With HSE06, we obtain for Na2BiInTe4 (R-3m) a calculated least direct gap of 1.30 eV and a calculated band gap with spin-orbit coupling of 0.69 eV. Calculations on Sn2SrBaS4 (Pc) with r²SCANh yield a calculated band gap of 2.24 eV. Calculations on W2SiO6 (P21/c) (ion: Cu, by: interstitial, directions: 1) with a learned potential (on structures that it relaxed and DFT didn't) yield a migration barrier for interstitial Cu along the easiest path, by a learned potential of 1.96 eV. With r2SCAN, we obtain for a Sn4Ag2Ca5(210) slab (Pbam) a surface energy of 0.72 J/m². With r2SCAN, we obtain for a SnCd3(111) slab (Pm-3m) a work function of 3.96 eV. Calculations on a SnRu4Ta2Ge(111) slab (P4/mmm) with r2SCAN yield a work function of 4.03 eV. Measurements on Hf3N4 (I-43d) find a band gap of 2.05 eV (soft X-ray absorption and emission spectroscopy) and a density of 13.06 g/cm³ (cubic (c-Hf3N4)). Calculations on Th3P4-type Hf3N4 with HSE06 yield a calculated least direct gap of 1.95 eV, a density of 13.08 g/cm³ and an energy above competing phases of 84 meV/atom. With r²SCAN+rVV10, we obtain for the V_{Se}^× defect in Cd2YAsSe2 (P-3m1) a change of the net moment by a vacancy of 0.00 μB. Calculations on Th2KO2Te2Cl (P4/nmm) with a fit to the RPA's screening (on r²SCAN's bands) yield an inverse range of the screening of 1.26 Å⁻¹. Calculations on Al2Te2O9 (R-3c) with r2SCAN yield a bulk modulus of 213 GPa. Calculations on a PtSbSe(100) slab (P213) with RPBE (remark: on (100), C next to Pt, H to Se) yield an energy of CH4's fragments side by side in RPBE of 1.66 eV. With r2SCAN, we obtain for Ir3Sc2Li3 (P4/mmm) a formation energy of -0.56 eV per atom.